[PBE] ScGe2SbS5, nanosheet, uniaxially strained by +1% along a shortest lattice vector: average distance from each atom to its closest neighbor = 2.578 Å, thickness between the outermost atoms = 12.43 Å, d_min(Ge–first shell) = 2.575 Å, maximum distance from Ge to its first-shell neighbors = 2.915 Å, resulting in-plane strain in the transverse direction = 0.166 %
[PBE+U] BaLaCrO4 [Cmcm]: net magnetic moment μ = 0.00 μB per atom
[bond-order (force field)] ZnTe [P63mc], at 2 GPa: mean atomic volume = 26.6 A^3/atom [experiment: ZnTe (F-43m) at ambient pressure: volume = 28.22 Å³/atom (diffraction)]
[PBE] HfSnO4 [P-4m2]: hole effective mass (harmonic mean over directions) = 1.722 m₀
[PBE] Zn4AlVO8 [P2/m]: a-axis lattice constant = 5.243 Å, unit cell dimension b = 2.985 Å, c-axis lattice parameter = 9.434 Å, mass per unit volume = 5.270 g/cm³, average distance from each atom to its closest neighbor = 1.908 Å, β angle of the conventional unit cell = 94.24 deg
[GFN1-xTB (tight binding)] ordered In0.75Ga0.25N [P3m1], under biaxial strain of -1% in the (0001) plane: ΔE vs. the undeformed cell = 1.448 meV atom⁻¹, average in-plane stress (σ_xx + σ_yy)/2 (tensile > 0) = -1.460 GPa
[PBEsol] Pt5Al3 [Pbam], under biaxial strain of -2.4% in the (001) plane: mean atomic volume = 14.1 A^3/atom
[PBE] LiAgCl2 [R-3m] (remark: doubtful): hole effective mass (harmonic mean over directions) = 2.043 m₀
[PBE] RuCo2NiSi8 [P2/m], under biaxial strain of -3.6% in the (100) plane: a-axis lattice constant = 6.979 Å, unit cell dimension b = 3.694 Å, c-axis lattice parameter = 6.473 Å, mass per unit volume = 5.261 g/cm³, average distance from each atom to its closest neighbor = 2.313 Å, d_min(Co–first shell) = 2.277 Å
[PBE] Y2TaNbO8 [C222], under an applied pressure of 3 GPa: calculated smallest direct gap = 2.188 eV
[PBEsol] NiCu3Al4 [P4/mmm], under biaxial strain of +1.5% in the (110) plane: strain perpendicular to the (110) plane = -1.078 %
[r2SCAN] Pb2ScNbO6 [Amm2]: hole effective mass (harmonic mean over directions) = 0.597 m₀